Simulation summary

Q: What does DFT (r2SCAN) give for KO<sub>3</sub>Br (R3m) (under biaxial strain of +3.6% in the (0001) plane, other dimensions fixed)?
A: The calculated E<sub>g</sub>^dir is 4.335 eV.

Task: estimate the rev-vdW-DF2 result for LiBaF3 (Pm-3m) (at 4 GPa).
Answer: calculated E<sub>g</sub>^dir 6.760 eV
When LiBaF3 (Pm-3m) at ambient pressure is measured, the optical gap is 10.08 eV (single crystal, VUV absorption edge).

Q: What does DFT (PBEsol) give for NaAsCO (R3m)?
A: The calculated E<sub>g</sub>^dir is 3.009 eV.

Task: estimate the GW (G₀W₀@PBE) result for antifluorite Na2Se (Fm-3m) (-1% biaxial strain in the (110) plane).
Answer: calculated E<sub>g</sub>^dir 3.647 eV

Q: What does DFT (PBE) give for 2H-silicon carbide (P6<sub>3</sub>mc) (-1.5% (10-10) biaxial strain)?
A: The calculated E<sub>g</sub>^dir is 3.894 eV.
Experimentally, unstrained SiC (cubic, F-43m) has a smallest direct gap of 6.0 eV (300 K).

Q: What does SCAN give for GeSi<sub>5</sub> (I-4m2)?
A: The calculated E<sub>g</sub>^dir is 0.824 eV.

Task: estimate the PBEsol+D3(BJ) result for SnCsAs (P6<sub>3</sub>mc).
Answer: calculated E<sub>g</sub>^dir 0.455 eV

Task: estimate the DFT (PBEsol) result for antifluorite K2Se (Fm-3m) (at 2 GPa).
Answer: calculated E<sub>g</sub>^dir 2.569 eV

Q: What does DFT (LDA) give for fluorite-type strontium chloride?
A: The calculated E<sub>g</sub>^dir is 5.101 eV.
Experiment gives it a band gap of 7.5 eV.

Q: What does HSE06@PBE give for ZnMgSSe (Pmm2) (under biaxial strain of +2.4% in the (010) plane, other dimensions fixed)?
A: The calculated E<sub>g</sub>^dir is 2.892 eV.

Task: estimate the HSE06@PBE result for scheelite-type calcium molybdate.
Answer: calculated E<sub>g</sub>^dir 5.216 eV
Measurements on it find a band gap of 3.87 eV (powder, optical band gap).

Task: estimate the DFT (PBE) result for AlBP<sub>2</sub> (R3m).
Answer: calculated E<sub>g</sub>^dir 1.416 eV

Task: estimate the hybrid DFT (HSE06) result for antifluorite lithium telluride (Fm-3m) (ε_[111] = +1.2%, uniaxial).
Answer: calculated E<sub>g</sub>^dir 3.888 eV

Q: What does GW (G₀W₀@PBEsol) give for wurtzite germanium carbide (P6<sub>3</sub>mc)?
A: The calculated E<sub>g</sub>^dir is 3.849 eV.

Task: estimate the WC result for Nowotny–Juza lithium zinc nitride (+3% (111) biaxial strain).
Answer: calculated E<sub>g</sub>^dir 0.459 eV
In experiments on unstrained LiZnN (F-43m), the band gap is 1.91 eV (at an unstated temperature).

Q: What does PBE+D3 give for α-quartz silica (+1.5% (0001) biaxial strain)?
A: The calculated E<sub>g</sub>^dir is 5.938 eV.
In experiments on unstrained SiO2 (P42/mnm), the optical gap is 8.75 eV (single crystal, 290 K, optical absorption threshold).

Task: estimate the DFT (PBEsol) result for β-lithium antimonide (sheared by +5.4% between the [001] and [110] axes).
Answer: calculated E<sub>g</sub>^dir 2.062 eV
As measured, Li3Sb (Fm-3m) has a smallest direct gap of 3.1 eV (film, optical).

Q: What does DFT (PBEsol) give for zincblende zinc telluride?
A: The calculated E<sub>g</sub>^dir is 1.267 eV.
In the lab, it shows a band gap of 2.2 eV (sphalerite).

Task: estimate the PBE+D3(BJ) result for MgO (Fm-3m) (+1% biaxial strain in the (111) plane).
Answer: calculated E<sub>g</sub>^dir 4.556 eV
As measured, unstrained MgO (Fm-3m) has a band gap of 7.67 eV (ground-state structure, not zinc-blende; at Γ).

Q: What does DFT (PBE) give for InKS<sub>2</sub> (R-3m)?
A: The calculated E<sub>g</sub>^dir is 1.939 eV.

Q: What does HSE06@PBE give for cubic strontium fluoride (Fm-3m) (at a pressure of 6 GPa)?
A: The calculated E<sub>g</sub>^dir is 9.619 eV.

Q: What does DFT (LDA) give for wurtzite boron nitride?
A: The calculated E<sub>g</sub>^dir is 8.226 eV.
As measured, BN (hexagonal (layered), P63/mmc) has a smallest direct gap of 6.42 eV (film, 300 K, photocurrent excitation spectroscopy).

Task: estimate the GW (G₀W₀@PBE) result for brucite MgH2O2 (P-3m1) (+0.5% uniaxial strain along [11-20]).
Answer: calculated E<sub>g</sub>^dir 7.431 eV

Task: estimate the PBE0 result for zincblende aluminum arsenide (ε_[001] = +0.5%, uniaxial).
Answer: calculated E<sub>g</sub>^dir 3.513 eV
Experimentally, unstrained AlAs (F-43m) has a smallest direct gap of 3.13 eV (Gamma-Gamma).